Computed values

* Bi₂Au₂Sb (R-3m): r²SCAN+rVV10 DOS at the Fermi level (SOC included) 0.48 per eV per atom
* CoUGe (Pnma): r2SCAN ħω_p 1.58 eV, rms Fermi velocity ⟨v_F²⟩^(1/2) 1.84 ×10⁵ m/s, resistivity–mean free path product (ρλ) 44.2 ×10⁻¹⁶ Ω m², plasma frequency along the direction where it is lowest 1.46 eV, ħω_p (max) 1.64 eV, ρλ product along the best axis 43.1 ×10⁻¹⁶ Ω m²
* Sr₃As₁₄ (P2₁/c): HSE06 computed VBM–CBM gap 1.6 eV
* TiGa₁₀Sr₃O₂₀ (C2/m): r2SCAN V_zz at the Ti nucleus -5.15 ×10²¹ V/m², (V_xx − V_yy)/V_zz at the Ti site 0.10, abs(C_Q) for Ti 30.7 MHz, Ti NQR frequency ν_NQR (highest line) 6.58 MHz
* Nb₂Cs₃S₁₁ (P2₁/c): HSE06 computed VBM–CBM gap 2.4 eV
* MgMo₂O₁₀P₂ (P1): HSE06 computed VBM–CBM gap 1.6 eV
* Y2Pd2Cu (Immm): r2SCAN lightness (L*) 76, colour parameter a* 2, CIELAB b* (+ yellow, − blue) 4, CIELAB chroma 5
* Ir₂NiW (I4/mmm): r2SCAN (remark: metallic, and in good metals electrons carry most of the heat) B/G 2.12, P-wave velocity V_P 5.36 km/s, transverse elastic wave velocity v_t 2.89 km/s, v_m 3.22 km/s, Debye temp. 401 K, theoretical minimum κ_L 1.1 W/mK
* RhFe₃ (Immm): r2SCAN spectral width of the indefinite-permittivity range 0.00 eV, mean interband ε″ (800–2500 nm) 32
* KLiWO₄·H₂O (Pbca): r2SCAN volume 13 Å³/atom; vs lab value: volume = 13.34 Å³/atom (293 K, diffraction)
* SnPuKS₃ (P2₁/m): r²SCAN+rVV10 shifted to the HSE06 gap computed absorption threshold measured from the band-gap energy 0.16 eV, direct-transition absorption onset at α = 10 × 10⁴ cm⁻¹ 2.89 eV, α_direct at λ = 589 nm 3.5 per μm, ideal solar conversion efficiency of a 0.5 micron thick PV cell without phonon-assisted absorption 22.7 %
* TiMg₂Sc₂ (I4/mmm): r2SCAN average QTAIM charge of Sc 0.96 e, average QTAIM charge of Mg -0.29 e, average QTAIM charge of Ti -1.35 e
* GaMoNbTi (P4mm): r2SCAN volume 16 Å³/atom
* La2Ag3Zn (Pmm2): r2SCAN incompressibility 59 GPa
* CaZnAs2 (P4/nmm): r2SCAN imaginary part of the dielectric constant due to interband transitions at 0.5 eV 1.8, imaginary part of the dielectric constant due to interband transitions at 0.75 eV 16, imaginary part of the dielectric constant due to interband transitions at 1 eV 4.3, imaginary part of the dielectric constant due to interband transitions at 1.25 eV 2.3, imaginary part of the dielectric constant due to interband transitions at 1.5 eV 2.0, imaginary part of the dielectric constant due to interband transitions at 2 eV 2.0
* Sn₄IrRhLa₂ (Amm2): r2SCAN λ at the reflectance dip 440 nm, reflectance at the local minimum of the reflection spectrum 38 %